In experiments on NNb (P-6m2), the volume is 10.44 Å³/atom (diffraction). According to r²SCAN, WC-type NNb (P-6m2, No. 187) has a volume of 10.9 Å³ per atom.
At the HSE06@PBE level, a sheet of SiSSe (two layers, turned 180°, Se over Se) shows a calculated band gap of 1.13 eV.
At the r2SCAN+D3(BJ) level, a sheet of Bi2SeTe2 (two layers, parallel, Te over Te) shows a lattice constant a of 4.302 Å, a mean distance to the nearest neighbour of 3.018 Å, a height between the outermost atoms of 17.62 Å and a spacing of the two layers' centres of 10.23 Å.
According to PBE+D3(BJ), a 2D slab of SbScSe2Te (two layers, turned 180°, Te over Se) has a binding energy of the two layers of 0.265 J/m².
At the RPBE+D3 level, a 2D slab of AlCdInS4 (two layers, parallel, S over S) (remark: doubtful) shows an ionization energy of 4.97 eV.
At the GGA-PBE level, Mo4SeTe7 (Pm) (remark: doubtful: it includes the strain energy of another functional's geometry) shows a formation energy of -0.32 eV per atom.
At the r²SCAN level, KSbSn (P63mc, No. 186) shows a shear modulus (Hill average) of 14.93 GPa, a Young's modulus (Hill average) of 37.06 GPa, an elastic constant C11 of 49.27 GPa, an elastic constant C12 of 15.32 GPa, an elastic constant C13 of 14.08 GPa and an elastic constant C33 of 33.31 GPa.
According to HSE06, CdZnSeTe (R3m) has a calculated band gap of 1.70 eV.
At the LDA level, B4CoFePt2 (Pm, No. 6) shows a mean distance from Pt to its 4 nearest neighbours of 2.201 Å.
At the Stillinger-Weber (force field) level, ordered ZnSe0.5Te0.5 (P3m1, No. 156) shows a shear modulus (Hill average) of 32.72 GPa, a Young's modulus (Hill average) of 86.15 GPa, an elastic constant C11 of 132.3 GPa, an elastic constant C12 of 63.29 GPa, an elastic constant C13 of 49.15 GPa and an elastic constant C33 of 118.8 GPa.
According to PBE+D3(BJ), SSeTe2V2 (P3m1, No. 156) has a formation energy of -0.56 eV per atom.
At the PET-MAD-S 1.6 (machine-learned potential) level, PtSe2Te2Ti (P3m1, No. 156) (1 + 1 superlattice) shows a volume of 25.2 Å³ per atom.